compound, symmetry, case, lab value, functional, remark, result
Ba3SiSe5, I4/mcm, -, -, mBEEF, -, electron band mass 0.54 m_e
Bi2Te3, R-3c, -, "Bi2Te3 (rhombohedral tetradymite-type, R-3m): highest zone-centre phonon 138.7 cm⁻¹ (single crystal, 15 K, polarized Raman)", r²SCAN, without LO-TO splitting, ω_max(Γ) 126 cm^-1
Pd₂LaMg, "P4/mmm, tetragonal", -, -, GGA-PBEsol, -, avg. Fermi velocity v_F 5.207 10⁵ m/s; Hill shear modulus 24.29 GPa; aggregate Young's modulus Y (VRH) 66.52 GPa; C11 96.70 GPa; C12 68.09 GPa; C13 75.12 GPa
Ga₃Hf, "Fmmm, orthorhombic", -, -, HSE, -, DOS within ~0.4 eV of E_F 0.221 states/eV per atom
Al₂AgCuCo₄, "Cmmm, orthorhombic", "(001) biaxial strain, ε = +4.5%", -, GGA-PBEsol, -, lowest Γ-point phonon frequency excluding acoustic modes (imaginary reported as negative) -43.88 cm^-1
4H-silicon carbide, -, at p = 10 GPa, "SiC (4H, P63mc) at ambient pressure: band gap 3.3 eV (approximate)", QSGW, -, theoretical energy gap 3.5 eV
RuKO₃, "P4/mmm, tetragonal", -, -, GGA-PBEsol, -, resistivity ρ at 300 K 12 μΩ-cm
NbAg₃S₃Se, "R3m, rhombohedral", -, -, GGA-PBEsol, -, static relative permittivity 6
PbLaO₂Br, "I4mm, tetragonal", "(001) biaxial strain, ε = +2%", -, r²SCAN, -, static relative permittivity 21
Ga3AlP2As2, Pmm2, -, -, AK13, -, mean electronic dielectric constant ε_∞ 8.511; static refractive index n(0) averaged over directions 2.917
galena (lead sulfide), "Fm3̄m, cubic", -1.5% axial strain in the [110] direction, unstrained PbS (Fm-3m): band gap 0.41 eV (bulk), r²SCAN, -, theoretical energy gap 0.5 eV
Ca3Hg2P4, C2/m, -, -, GGA-PBEsol, -, Hill shear modulus 31.23 GPa; aggregate Young's modulus Y (VRH) 79.53 GPa; polycrystalline Poisson's ratio ν (Hill average) 0.274; polycrystalline P-wave velocity 4.245 km s⁻¹; isotropic aggregate V_S 2.370 km s⁻¹; Debye characteristic temperature from elastic data 282.9 K
GaAlSc₂N₄, "C2/m, monoclinic", "(001) biaxial strain, ε = +2.4%", -, GGA-PBEsol, -, static relative permittivity 51
In₄Sc₃Si₂, "P6̄2m, hexagonal", -, -, HSE, -, average volume per atom 21 Å3/atom
Ti4PtLi, P4/mmm, -2.4% biaxial strain in the (110) plane, -, PET-OMat-S (machine-learned potential), -, lowest Γ-point phonon frequency excluding acoustic modes (imaginary reported as negative) 101.7 cm^-1
AuLiTe₂, "P3m1, trigonal", -, -, GGA-PBEsol, -, lowest Γ-point phonon frequency excluding acoustic modes (imaginary reported as negative) 35.52 cm^-1
A15 PtV₃, "Pm3̄n, cubic", -, -, GGA-PBEsol, -, DOS within ~0.2 eV of E_F 1.424 states/eV per atom
Cs2Cu2Cl2IBr, Amm2, "+4.5% uniaxial strain along [001], other dimensions held", -, PET-MAD-S 1.6 (machine-learned potential), -, lowest Γ-point phonon frequency excluding acoustic modes (imaginary reported as negative) 37.04 cm^-1
SnZn₂Te₄, "I4̄, tetragonal", -, -, HSE, without LO-TO splitting, ω_max(Γ) 201 cm^-1
CaLa2Hg3, P4/mmm, -, -, AM05, -, average volume per atom 27 Å3/atom
ZrNiO₃, "R3̄, rhombohedral", "(101̄0) biaxial strain, ε = +1.5%", -, MACE-MPA-0 (machine-learned potential), -, strain energy E_s 3.761 meV atom⁻¹; ⟨σ_∥⟩ (tension positive) 3.325 GPa
MgSrO₄, "C2, monoclinic", -, -, WC, -, harmonic mean of the directional hole effective masses 1.808 m_e
Al₃Ti₆CN₂, "C2/m, monoclinic", -, -, PET-OMAD-S (machine-learned potential), -, E_form -1.1 eV/atom
ordered Mg₀.₇₅Cd₀.₂₅B₂, "P6/mmm, hexagonal", -, -, BEEF-vdW, -, average volume per atom 10 Å3/atom